Simulation summary

At the r2SCAN level, sodium orthothiostannate (P4̄2₁c) shows an atomic volume of 23.7 A^3/atom.
At the r2SCAN+rVV10 level, chalcopyrite zinc tin diarsenide shows an atomic volume of 25.0 A^3/atom. In experiments on it, the volume is 25.04 Å³/atom (diffraction).
At the r2SCAN level, defect chalcopyrite HgAl₂S₄ shows an atomic volume of 22.8 A^3/atom. As measured, HgAl2S4 (I-4) has a volume of 22.07 Å³/atom (diffraction).
According to r2SCAN+rVV10, Ba₅Al₄Si₄H₆ (R3̄m) has an atomic volume of 21.0 A^3/atom.
According to r2SCAN, ThSi₂PoO₈ (I4̄m2) has an atomic volume of 13.0 A^3/atom.
According to r2SCAN+rVV10, Na₂PdF₄ (P2₁/c) has an atomic volume of 13.3 A^3/atom.
At the r2SCAN+rVV10 level, Sr2SnSe3 (Imm2) shows an atomic volume of 29.7 A^3/atom.
According to r2SCAN, SrSnF₆ (R3̄) has an atomic volume of 13.2 A^3/atom.
At the r2SCAN level, Ba₂CdAs₂ (I4/mmm) shows an atomic volume of 38.3 A^3/atom. Experimentally, Ba2CdAs2 (Cmc21) has a volume of 32.18 Å³/atom (150 K, diffraction).
According to r2SCAN, ordered Hf₀.₅Zr₀.₅Sb (P2₁) has an atomic volume of 22.4 A^3/atom.
At the r2SCAN level, ZrGeTe (P4/nmm) shows an atomic volume of 23.9 A^3/atom. As measured, it has a volume of 21.42 Å³/atom (diffraction).
At the r2SCAN+rVV10 level, hafnium(I) chloride (R3̄m) shows an atomic volume of 21.6 A^3/atom.
According to r2SCAN, AcB₂P₂O₂N₅ (Pmn2₁) has an atomic volume of 10.0 A^3/atom.
At the r2SCAN level, TbRu₂Ge₂ (I4/mmm) shows an atomic volume of 17.7 A^3/atom. Experiment gives it a volume of 17.60 Å³/atom (diffraction).
According to PBE, SrTh₂Pt₃ (Cmcm) has an atomic volume of 25.6 A^3/atom.
According to r2SCAN, V12B16H (Cmm2) has an atomic volume of 8.2 A^3/atom.